Simulation summary

As measured, MgTe (F-43m) at ambient pressure has a band gap of 3.67 eV (2 K). With QSGW, we obtain for rock-salt magnesium telluride (at 1 GPa) a calculated band gap of 1.7 eV.
Calculations on InAl$_5$As$_3$Sb$_3$ (P3m1) with HISS yield a calculated smallest direct gap of 1.450 eV.
Experimentally, unstrained BP (F-43m) has a volume of 11.77 Å³/atom (diffraction). Calculations on wurtzite boron phosphide (uniaxially strained by -1.6% along [11$\bar{2}$0]) with CAM-B3LYP yield a volume of 11 Å³ per atom.
Calculations on the Zr-Au compound Zr$_7$Au (P4/mmm) with r2SCAN meta-GGA yield a density of 7.919 g/cm³, a mean distance to the nearest neighbour of 3.016 Å, a lattice constant a of 6.907 Å, a lattice constant c of 3.673 Å and a mean distance from the Zr site to its first shell of neighbours of 3.206 Å.